{"formula": "Ti2W2AlC3", "sg": "P3m1", "case": "+1% uniaxial strain along [0001]", "xc": "PBE", "theoretical electronic band gap [eV]": 0.00}
{"formula": "L10 FePt", "sg": "No. 123", "experiment": "a = 2.722, c = 3.7 Å; FePt (tetraferroplatinum, P4/mmm): density = 15.07 g/cm³", "xc": "PBEsol", "ρ [g/cm³]": 15.45, "average distance from each atom to its closest neighbor [Å]": 2.663, "a-axis length [Å]": 2.689, "c-axis lattice parameter [Å]": 3.731, "average distance from the Pt site to its 12 nearest neighbors [Å]": 2.672}
{"formula": "Si₂TaTi", "sg": "No. 166", "xc": "MACE-MPA-0 (machine-learned potential)", "B0 [GPa]": 125}
{"formula": "GeSi₃Ta₂Zr₂", "sg": "No. 6", "xc": "revPBE", "density of electronic states g(E) within roughly 0.2 eV on either side of the Fermi level [states/eV per atom]": 0.449}
{"formula": "InS", "case": "sheet, -1.6% uniaxial strain in its plane, at right angles to a shortest lattice vector", "xc": "HSE06", "theoretical electronic band gap [eV]": 2.68}
{"formula": "PbSe₂Sn", "sg": "No. 166", "case": "lattice parameters set to PbSnS₂ values", "xc": "PBE", "remark": "without LO-TO splitting", "top zone-centre optical mode [cm^-1]": 155}
{"formula": "wurtzite CdTe", "experiment": "CdTe (F-43m): shear modulus = 14.2 GPa; CdTe (zincblende, F-43m): Young's modulus = 37 GPa", "xc": "Stillinger-Weber (force field)", "isotropic shear modulus μ (Hill approximation) [GPa]": 19.94, "polycrystalline Young's modulus (Hill) [GPa]": 51.76, "stiffness matrix element C11 [GPa]": 70.58, "stiffness matrix element C12 [GPa]": 30.35, "stiffness matrix element C13 [GPa]": 26.96, "stiffness matrix element C33 [GPa]": 73.96}
{"formula": "MoO3-II", "sg": "P21/m", "case": "-0.8% uniaxial strain along [010]", "experiment": "unstrained MoO3 (Pnma): volume = 12.69 Å³/atom (diffraction)", "xc": "r2SCAN+rVV10", "atomic volume [Å³/atom]": 12.4}
{"formula": "N₂SiZn", "sg": "No. 156", "xc": "GW (G0W0@PBE)", "theoretical minimum vertical band gap [eV]": 1.973}
{"formula": "Co6Pd", "sg": "C2/m", "xc": "PBE", "density of electronic states g(E) within roughly 0.2 eV on either side of the Fermi level [states/eV per atom]": 1.028, "spin polarisation in the vicinity of the Fermi level [%]": -72.90, "largest on-site spin moment [μB]": 1.759}
{"formula": "AlO₄Ta", "sg": "No. 115", "experiment": "AlO4Ta (C2/m): volume = 11.73 Å³/atom (diffraction)", "xc": "LDA", "atomic volume [Å³/atom]": 9.5}
{"formula": "ReWMoO9", "sg": "P2/m", "xc": "PET-OMat-S (machine-learned potential)", "remark": "without LO-TO splitting", "top zone-centre optical mode [cm^-1]": 903}